MgLiSbO4 [C2/m, No. 12] by DFT-r2SCAN → density 4.96 g/cm³, energy above competing phases 39 meV/atom, cohesive energy 4.60 eV/atom
InTlO2 [R-3m, No. 166] by DFT-r2SCAN → volume 15 Å³/atom
Mn2ScB2 [I4/mmm, No. 139] by DFT-r2SCAN → density 5.33 g/cm³, energy above competing phases 53 meV/atom, cohesive energy 5.06 eV/atom, states at Fermi level 0.39 per eV per atom
CoTl2I4 [P2_1, No. 4] by r²SCAN+U+rVV10 → largest atomic moment 2.58 μB, magnetisation 0.00 T, lead of parallel spins over the best other order -1 meV per magnetic atom
RuNb2B2 [P4/mbm, No. 127] by DFT-r2SCAN → formation energy -0.7 eV/atom
BeBaSi2Te6 [P1, No. 1] by r²SCAN+rVV10 → Debye mean of the sound speeds 1.79 km/s, highest sound speed in any direction 3.48 km/s, lowest sound speed in any direction 1.05 km/s, acoustic impedance of a polycrystal 15.3 MRayl, least lattice thermal conductivity at 300 K by Cahill's model 0.34 W/(m K)
V2AgSe4 [I4_1/amd, No. 141] by r²SCAN+rVV10 → formation energy -0.7 eV/atom
BaAg2GeS4 [I-42m, No. 121] by r²SCAN+rVV10 → formation energy -0.9 eV/atom
SnMgNa2 [P6_3/mmc, No. 194] by DFT-HSE06 → theoretical band gap 0.3 eV
ThSiO4 [I4_1/a, No. 88] by PBE0 → formation energy -3.5 eV/atom; vs experiment: ThSiO4 (I41/amd): formation enthalpy -2118 kJ/mol (by oxide melt solution calorimetry)
Mn2TeO6 [P-31c, No. 163] by DFT-r2SCAN → density 5.55 g/cm³, energy above competing phases 57 meV/atom, cohesive energy 4.51 eV/atom; vs experiment: Mn2TeO6 (trirutile, P42/mnm): density 5.69 g/cm³ (powder, 293 K, pycnometry)
RuP4H4 [I222, No. 23] by DFT-r2SCAN → net magnetic moment 0.0 μB/atom